blue bronze K3Mo10O30
functional: B3LYP
Debye temp.: 350 K
observed: K0.30MoO3 (alloy, C2/m): Debye temperature = 320 K (calorimetric, low-temperature specific heat)

rock-salt RbI [Fm-3m]
functional: HSE06+D3
Debye temp.: 115 K
observed: Debye temperature = 103 K (from elastic constants)

alpha-antimony telluride
functional: r²SCAN0
Debye temp.: 148 K
observed: Debye temperature = 160 K

alpha-lanthanum sulfide
functional: B3LYP
Debye temp.: 280 K
observed: Debye temperature = 317 K (α)

filled skutterudite LaOs4Sb12
functional: HSE06
Debye temp.: 299 K
observed: Debye temperature = 270 K (single crystal, calorimetric, relaxation calorimetry)

α-Al2O3 [R-3c]
functional: r²SCAN0
Debye temp.: 1070 K
observed: Debye temperature = 1030 K (corundum, from elastic constants, from room-temperature mean sound velocity)

TlGaTe2 (thallium gallium telluride) [I4/mcm]
functional: PBE0
Debye temp.: 146 K
observed: Debye temperature = 155 K (TlSe type)

pyrite-type PtSb2 [Pa-3]
functional: HSEsol
Debye temp.: 315 K
observed: Debye temperature = 325 K (single crystal, 300 K, calorimetric, approximate, n-type, n = 2.26e18 cm-3 at 77 K, heat capacity)